First-principles data

| Formula | Space group | Case | expt. | Method | Calculated smallest direct gap [eV] |
|---|---|---|---|---|---|
| InSc₂GaN₄ | I-4m2, No. 119 | - | - | rSCAN | 2.232 |
| In3AlP4 | R3m | - | In3AlP4 (alloy, P63mc): band gap 2.05 eV (nanostructure, 300 K, cathodoluminescence) | PBE | 1.082 |
| Ti₂N₂O | Cmc2₁, No. 36 | -4.5% strain along [100], no Poisson relaxation | - | HSEsol | 3.362 |
| barium aluminum niobate (Ba₂AlNbO₆) | P4/mmm, No. 123 | - | - | HSEsol | 1.974 |
| hexagonal lanthanum(III) chloride | - | - | band gap 7.0 eV | PBE0@PBE | 7.369 |
| NaI | Fm-3m | - | band gap 5.9 eV (rock salt, mostly low-temperature values) | GW (G0W0@LDA) | 5.500 |
| magnesium metatitanate (MgTiO₃) | P4mm, No. 99 | under 10 GPa | MgTiO3 (geikielite, R-3) at ambient pressure: band gap 3.7 eV | r²SCAN | 3.667 |
| Mo2SeTe3 | P3m1 | -2.25% biaxial strain in the (0001) plane | - | HSE06@PBE | 1.389 |
| ZrPdS₄ | P2/m, No. 10 | -1.2% (100) biaxial strain | - | GW (G0W0@PBE) | 1.066 |
| n = 3 Ruddlesden–Popper Sr₄Ti₃O₁₀ | - | - | - | HSE03 | 3.386 |
| NaBeSb | P6₃/mmc, No. 194 | -2.4% equibiaxial strain in (0001), other strain components zero | - | WC | 1.461 |
| γ-cuprous bromide | F-43m, No. 216 | - | band gap 3.08 eV (direct) | HSE06 | 2.220 |
| Tl₃ClBr₂ | P-6m2, No. 187 | - | - | PBE | 1.841 |
| YSc3InN5 | Imm2 | - | - | SCAN | 1.256 |
| sulfuric acid (H₂SO₄) | P2₁2₁2₁, No. 19 | - | - | r²SCAN+rVV10 | 7.093 |
| MgPbZn₂Te₄ | P-4m2, No. 115 | - | - | HSE06 | 1.990 |